DFT results

In the lab, BaO (Fm-3m) shows a bulk modulus of 75.4 GPa. At the PET-OMAD-S (machine-learned potential) level, B8 BaO (started as P63/mmc) shows a bulk modulus of 71 GPa.
At the MACE-MPA-0 (machine-learned potential) level, Zr2CoSi2 (space group Immm) shows a bulk modulus of 152 GPa.
According to BLYP, BNbO4 (space group F-43m) has a bulk modulus of 122 GPa.
According to PET-MAD-S 1.6 (machine-learned potential), YCu2Ga3 (space group P6/mmm) has a bulk modulus of 85 GPa.
According to MACE-MPA-0 (machine-learned potential), NbNi2 (space group I4/mmm) has a bulk modulus of 187 GPa.
At the SevenNet-l3i5 (machine-learned potential) level, CoNi2CuAl4 (space group Pmmm) shows a bulk modulus of 158 GPa.
At the DFT-PBEsol level, K2Zn2PAs (space group P-6m2) shows a bulk modulus of 38 GPa.
At the PET-OMat-S (machine-learned potential) level, InGa3PSb3 (space group R3m) shows a bulk modulus of 47 GPa.
At the DFT-PBEsol level, KRhTe2 (space group R-3m) shows a bulk modulus of 45 GPa.
According to DFT-PBEsol, Ba2RuRhGe2 (space group P-4m2) has a bulk modulus of 30 GPa.
At the SevenNet-l3i5 (machine-learned potential) level, CdMn2NAs (space group Cmcm) (remark: doubtful: it relaxed to a cell whose proportions differ from the given one's by over 8%) shows a bulk modulus of 57 GPa.
According to DFT-PBEsol, Co2PdSi2 (space group P4/mbm) has a bulk modulus of 231 GPa.
According to SevenNet-l3i5 (machine-learned potential), LaAuSe2 (space group Pnnm) has a bulk modulus of 37 GPa.
According to DFT-PBEsol, HfV5C3N3 (space group P3m1) has a bulk modulus of 307 GPa.
At the DFT-PBEsol level, LuRhH6 (space group R-3m) shows a bulk modulus of 89 GPa.
At the DFT-r2SCAN level, SrSn2 (space group Pnma) shows a bulk modulus of 27 GPa.
At the SevenNet-l3i5 (machine-learned potential) level, Hf8CN (space group Fm-3m) shows a bulk modulus of 113 GPa.
At the DFT-PBEsol level, YSc2S3 (space group P-3m1) shows a bulk modulus of 107 GPa.
According to DFT-PBEsol, NaAsSe3 (space group C2/m) has a bulk modulus of 23 GPa.
At the PBE0-1/3 level, SrSnWO6 (space group P312) shows a bulk modulus of 99 GPa.
At the HSE03 level, V2Co (space group I4/mcm) shows a bulk modulus of 234 GPa.
Experiment gives SnO2 (P42/mnm) a bulk modulus of 203 GPa (polycrystal, ultrasonic). According to PET-OMAD-S (machine-learned potential), rutile SnO2 has a bulk modulus of 182 GPa.
According to PET-MAD-S 1.6 (machine-learned potential), In2GaAlSb4 (space group I-4) has a bulk modulus of 45 GPa.
At the MACE-MPA-0 (machine-learned potential) level, CaZn4O5 (space group C2/m) shows a bulk modulus of 143 GPa.